Formula, Space group, System, Functional, Remark, Result, measured
ReMoS2Te2, "P3m1, #156", -, PBE+D3(BJ), -, atomic volume 19.9 Å^3/atom, -
ordered Sn0.5Si0.5O2, "P21, #4", +0.5% biaxial strain in the (010) plane, GGA-PBE, -, me* 0.54 mₑ, -
phenacite-type Ge3N4, -, -, PET-MAD-S 1.6 (machine-learned potential), -, atomic volume 12.3 Å^3/atom, -
VNbO4, "I41md, #109", spins ferromagnetic, r²SCAN, -, calculated Eg 0.19 eV, -
Ga4N3P, "P3m1, #156", on the lattice of Al4N3P, GGA-PBEsol, -, mean nearest-neighbour distance 1.958 Å; average distance from the Ga site to its first coordination shell 1.954 Å, -
h-BN, -, -, GFN1-xTB (tight binding), without LO-TO splitting, highest Γ-point phonon frequency 1255 cm^-1, "highest zone-centre phonon 1367 cm⁻¹ (hexagonal, AA' stacking, infrared spectroscopy)"
TiSi2GeO8, "P-1, #2", -, PBE0, -, calculated minimum vertical band gap 4.266 eV, -
NaTlO, "P63mc, #186", "+1% biaxial strain in the (0001) plane, other dimensions held", LDA, -, direction-averaged hole mass mh (harmonic mean) 1.595 mₑ, -
Hf3N2O3, "Cmcm, #63", -1.5% uniaxial strain along [100], vdW-DF-cx, -, direction-averaged hole mass mh (harmonic mean) 0.871 mₑ, -
ordered AlP0.5As0.5, "P3m1, #156", "+3% biaxial strain in the (0001) plane, other dimensions held", GGA-PBE, -, "energy difference ΔE with respect to the unstrained lattice 21.45 meV/atom; average in-plane normal stress (+ tensile, − compressive) 4.896 GPa", -
ScGe2GaTe5, "P3m1, #156", -, GGA-PBE, -, electronic density of states near the Fermi level (within about 0.2 eV) 0.374 states/eV per atom, -
SnMoTe4, P2/m, -, MS2, -, electronic density of states near the Fermi level (within about 0.2 eV) 0.649 states/eV per atom, -